When hcp gadolinium (P63/mmc, #194) is calculated with LAK, the magnetic moment per atom is 7.93 μB/atom. Measurements on it find a saturation moment per atom of 7.63 μB (low-temperature saturation magnetization). When layered perovskite Sr2RuO4 (I4/mmm) is calculated with vdW-DF3-opt2 (remark: in its own antiferromagnetic order), the magnetic moment per atom is 0.00 μB/atom.